## Au-Ga compound Au3Ga2 (P-3m1)
DFT-PBEsol results
theoretical VBM–CBM gap: 0.00 eV

## InSnO3 (indium tin oxide) (P-31m), (0001) plane strained biaxially by -2.4%, remaining dimensions unchanged
DFT-HSE06 results
theoretical VBM–CBM gap: 2.58 eV

## β-TaNO, at p = 10 GPa
DFT-HSE06 results
theoretical VBM–CBM gap: 3.14 eV
experimental value: TaNO (P21/c) at ambient pressure: band gap 2.5 eV (approximate value)

## LiHg2TlTe4 (P1)
DFT-HSE06 results
theoretical VBM–CBM gap: 0.54 eV

## Pb1 S1 Se1 Zn1 (R3m), at p = 1 GPa
rev-vdW-DF2 results
theoretical VBM–CBM gap: 0.32 eV

## Nb-Co compound NbCo (Pmma)
MS-PBEl results
theoretical VBM–CBM gap: 0.00 eV

## Ba-La-Ta-Ir compound Ba3LaTa4Ir4 (I4mm)
DFT-PBEsol results
theoretical VBM–CBM gap: 0.00 eV

## CrWF6 (chromium tungsten fluoride) (R-3)
DFT-PBEsol results
remark: doubtful: a missing or small moment may come from starting with too little spin, or none
theoretical VBM–CBM gap: 0.00 eV

## double perovskite Ca2MgWO6
DFT-PBEsol results
theoretical VBM–CBM gap: 3.38 eV

## GdMnSi (P4/nmm), +0.5% biaxial strain in the (100) plane
DFT-r2SCAN results
theoretical VBM–CBM gap: 0.00 eV

## N2 Se1 Sn2 (P63/mmc)
AM05 results
theoretical VBM–CBM gap: 0.00 eV

## HgZn3SSe3 (Cm)
DFT-r2SCAN results
theoretical VBM–CBM gap: 1.02 eV

## As2 Sb1 Te3 (P-3m1)
BEEF-vdW results
theoretical VBM–CBM gap: 0.00 eV

## Hf2In2C (hafnium indium carbide) (R-3m), biaxial ε∥ = +3%, (0001) plane
HSE12s results
theoretical VBM–CBM gap: 0.00 eV

## Cr3NbHf2N6 (chromium niobium hafnium nitride) (P3m1)
HSEsol results
theoretical VBM–CBM gap: 0.00 eV

## GeCl2F3I (Cmce)
Hartree-Fock results
theoretical VBM–CBM gap: 10.36 eV

## Cs2AgBiCl6 double perovskite, (001) plane strained biaxially by -2.25%, remaining dimensions unchanged
GW (G₀W₀@r²SCAN) results
theoretical VBM–CBM gap: 3.29 eV
experimental value: unstrained Cs2AgBiCl6 (double perovskite, Fm-3m): band gap 2.77 eV

## Ge6 S5 (C2/m)
DFT-HSE06 results
theoretical VBM–CBM gap: 0.00 eV

## Al2 As3 Ga2 N1 (Cm)
HSE12s results
theoretical VBM–CBM gap: 0.26 eV

## Ca3N2 (P63/mmc)
evGW@r²SCAN results
theoretical VBM–CBM gap: 1.71 eV
experimental value: Ca3N2 (α, anti-bixbyite, Ia-3): band gap 1.55 eV

## CdSb2 (P-3m1)
HSEsol results
theoretical VBM–CBM gap: 0.00 eV

## FeSi (iron silicide) (P21/c)
DFT-r2SCAN results
theoretical VBM–CBM gap: 0.00 eV
experimental value: FeSi (B20, P213): band gap 0.06 eV (approximate value)

## Hg1 Li2 Se4 Si1 (I-42m)
DFT-HSE06 results
theoretical VBM–CBM gap: 2.22 eV

## BaTi2O5 (barium titanium oxide) (Pnma), biaxial ε∥ = +1.5%, (100) plane
evGW@r²SCAN results
theoretical VBM–CBM gap: 5.53 eV
experimental value: BaTi2O5 (C2): optical gap 3.4 eV (roughly, at an unstated temperature, from the optical absorption edge, on a single crystal)